Mg2BiAsP2 (space group P1, no. 1) by DFT (r2SCAN) -> volume 25 Å³/atom
ScAlTa2O8 (space group P2/m, no. 10) by hybrid DFT (HSE06) -> volume 11 Å³/atom
YHf2 (space group R-3m, no. 166) by optPBE-vdW -> volume 25 Å³/atom
KLu2TaO6 (space group C2/m, no. 12) by PBE0+SOC -> volume 14 Å³/atom
GaScAl2N4 (space group Cm) by DFT (r2SCAN) -> volume 9 Å³/atom
L12 Pd3Pb by DFT-PBEsol -> volume 16 Å³/atom [experiment: volume = 16.16 Å³/atom (diffraction)]
Na2CuAs (space group Cmcm, no. 63) by DFT (r2SCAN) -> volume 21 Å³/atom
Pb3MgSe2Te2 (space group R3m, no. 160) by PET-MAD-S 1.6 (machine-learned potential) -> volume 30 Å³/atom